1. monoclinic ZrO2 in P21/c: HSE06 hybrid DFT calculated energy gap 5.21 eV [lab value: band gap = 5.5 eV]
2. NaSi in C2/c: HSE06 hybrid DFT calculated energy gap 1.63 eV
3. LuMgCrS4 in Imma: r2SCAN+rVV10 calculated energy gap 1.60 eV
4. TaSi15C16 in Cm: HSE06 hybrid DFT calculated energy gap 0.51 eV
5. BaSr7Bi16O48 in P-31m: HSE06 hybrid DFT calculated energy gap 2.91 eV
6. Ra2HoSbO6 in Fm-3m: r2SCAN meta-GGA (remark: 4f levels left out) calculated energy gap 4.25 eV
7. AlSiCN in P3m1: GW (G₀W₀@r2SCAN) calculated energy gap 4.92 eV
8. MgCuAs in Pnma: r2SCAN meta-GGA calculated energy gap 0.26 eV
9. CuZn3InS5 in P1: DD-r2SCANH with spin-orbit coupling calculated energy gap 2.46 eV
10. Ag2SnTe2Se in Cmc2_1: HSE06 hybrid DFT calculated energy gap 0.54 eV
11. Sc15OsMo8O48 in Fmm2: HSE06 hybrid DFT calculated energy gap 0.61 eV
12. Cd4SiS6 in Cc: r2SCAN meta-GGA calculated energy gap 1.97 eV [lab value: band gap = 2.75 eV (monoclinic)]
13. Ni5GeAs in P4/mmm: r2SCAN meta-GGA calculated energy gap 0.00 eV
14. Mg4Te3Se in Pm-3m: HSE06 hybrid DFT calculated energy gap 1.07 eV
15. Ca3Mn2O7 in Cmc2_1: HSE06 hybrid DFT calculated energy gap 2.69 eV [lab value: band gap = 1.29 eV (polycrystal, 295 K, diffuse reflectance)]
16. BaCa2V2O8 in P-3: r2SCAN+U calculated energy gap 4.38 eV